Simulation summary

With DFT (LDA), we obtain for a neutral Co_Al center in Hf3RhCoCuAl3 in P-6 (27-site supercell) a N(E) within ~0.4 eV of EF of 0.578 states/eV per atom, a near-EF spin polarization of -3.13 %, a total magnetization of the cell of 0.330 μ_B and a maximum site-projected spin moment of 0.343 μ_B.
Calculations on a Bi_Ge center (next to 1 Ge and 3 Sn) in Sn5Ge5Si2 in Pm (1 out of 10) with MS-B86bl yield a N(E) within ~0.4 eV of EF of 0.164 states/eV per atom.
Calculations on a neutral V_Ge center (site 2 of 3) in ZrFe6Ge6 in P6/mmm (39-site supercell) with DFT-PBEsol (remark: not the ground state) yield a N(E) within ~0.4 eV of EF of 0.927 states/eV per atom, a near-EF spin polarization of -32.53 %, a total magnetization of the cell of 26.23 μ_B and a maximum site-projected spin moment of 1.610 μ_B.
With DFT-PBEsol, we obtain for LuMn6Sn6 in P6/mmm a N(E) within ~0.4 eV of EF of 0.583 states/eV per atom, a near-EF spin polarization of -9.30 % and a maximum site-projected spin moment of 2.257 μ_B. When it is measured, the ordered moment is 2.14 μB (for Mn, 2 K, neutron diffraction).
Calculations on a Zn_Al center (site 4 of 4) in WMoPtAl9 in P312 (1 out of 27) with DFT-HSE06 yield a N(E) within ~0.4 eV of EF of 0.339 states/eV per atom.
With AM05, we obtain for Pt substituting for Fe in Co2FeAl in Fm-3m (1 in 8) a N(E) within ~0.4 eV of EF of 0.574 states/eV per atom, a near-EF spin polarization of -26.37 %, a total magnetization of the cell of 37.75 μ_B and a maximum site-projected spin moment of 2.702 μ_B.
With DFT (LDA), we obtain for CoNi3Si4 in R3 a N(E) within ~0.4 eV of EF of 0.326 states/eV per atom.
With SCAN+rVV10, we obtain for FeIrGa in P-62m a N(E) within ~0.4 eV of EF of 0.467 states/eV per atom, a near-EF spin polarization of -23.11 % and a maximum site-projected spin moment of 3.195 μ_B.
Calculations on a neutral V_Zn center in Sc3Cu2Zn3 in P-62m (24-site supercell) with DFT (LDA) yield a N(E) within ~0.4 eV of EF of 0.823 states/eV per atom.
With rMS-RPBEl, we obtain for an In_Sn center (site 1 of 3) in Fe5Sn7 in I4mm (1 out of 21) a N(E) within ~0.4 eV of EF of 0.604 states/eV per atom, a near-EF spin polarization of -18.81 %, a total magnetization of the cell of 33.96 μ_B and a maximum site-projected spin moment of 2.473 μ_B.
Calculations on TiW7O16 in P1 with DFT-PBEsol yield a N(E) within ~0.4 eV of EF of 0.318 states/eV per atom.
Calculations on a Ni_Pt center in NbPt2 in Immm (1 out of 18) with DFT-PBEsol yield a N(E) within ~0.4 eV of EF of 0.565 states/eV per atom.